First-principles data

hafnium zirconium tantalum silicide (Hf2ZrTaSi2) in Fmm2, No. 42, W_Hf, site fraction 1/12
functional: HSE
substitution energy E_sub: 1.34 eV

rock-salt scandium monoselenide in Fm-3m, No. 225
functional: r²SCAN
volume per atom: 20.4 Å3/atom
lab value: volume = 20.09 Å³/atom (diffraction)